DFT results

| Formula | Symmetry | Case | Method | Remark | Result | measured |
|---|---|---|---|---|---|---|
| Hf₂Mo₂CN | Cmmm, orthorhombic | +1% biaxial strain in the (010) plane | PBEsol | - | maximum first-shell bond length around molybdenum 2.114 angstrom; out-of-plane strain ε⊥ for the (010) orientation -0.884 % | - |
| CdSnSbBi | R3m, rhombohedral | on the lattice of PbSnSbBi | PBE | - | ⟨dNN⟩ 3.165 angstrom; average of the 7 shortest interatomic distances from the Cd site 3.239 angstrom | - |
| Ag4SrP2 | R-3m | - | PBEsol | - | average volume per atom 19.0 Å³ per atom | - |
| strontium subnitride | R3̄m, rhombohedral | -0.5% uniaxial strain along [0001] | PET-OMAD-S (machine-learned potential) | - | average volume per atom 30.4 Å³ per atom | - |
| NiAgCu₂ | P3̄m1, trigonal | - | SCAN | doubtful | magnetic moment per atom 0.09 μ_B/atom | - |
| LiSbSe2 | Cm | - | MACE-MPA-0+D3(BJ) (machine-learned potential) | without LO-TO splitting | highest optical phonon frequency at Γ 201 cm⁻¹ | - |
| AuScCl₄ | C2/m, monoclinic | - | PBE+D3(BJ) | - | computed smallest valence-to-conduction band gap at the same k-point 1.119 eV | - |
| Sr₂RuSnO₆ | C2/m, monoclinic | -1% uniaxial strain along [100] | PBEsol | - | average volume per atom 12.6 Å³ per atom | - |
| ordered HfSi₀.₅Ge₀.₅O₄ | Imm2, orthorhombic | - | PBEsol | - | heat of formation -2.82 eV/atom | - |
| titanium orthosilicate | F4̄3m, cubic | - | r2SCAN | - | computed bandgap energy 4.48 eV | - |
| LaYRh₆Sn₄ | P6/mmm, hexagonal | - | r2SCAN | doubtful | mean density of states in a window of roughly ±0.4 eV centred on EF 0.337 states/eV per atom | - |
| NbMoO₅ | Amm2, orthorhombic | at 6 GPa | PBE | - | magnetic moment per atom 0.09 μ_B/atom | - |
| zinc blende gallium arsenide | F4̄3m, cubic | - | PBEsol | - | volumetric mass density 5.296 g cm⁻³; ⟨dNN⟩ 2.451 angstrom; cell parameter a 5.661 angstrom; average of the 4 shortest interatomic distances from the As site 2.451 angstrom | density = 5.31 g/cm³ (crystalline), a = 5.653 Å (cubic zinc blende, XRD peak at bulk reference position) |
| Ti₂HfCN₂ | P3m1, trigonal | - | revPBE | doubtful: it includes the strain energy of another functional's geometry | heat of formation -1.35 eV/atom | - |
| FeNi₂ | I4/mmm, tetragonal | - | PBE | - | mean density of states in a window of roughly ±0.2 eV centred on EF 0.827 states/eV per atom; average band velocity magnitude at EF 3.656 10⁵ m/s; spin polarization near EF -59.64 %; largest local spin magnetic moment μ_spin 2.686 μB; total-energy difference E − E_Cmmm 20.36 meV per atom | - |
| MgBe₂P₂ | P3̄m1, trigonal | - | PBEsol | - | average volume per atom 14.1 Å³ per atom | - |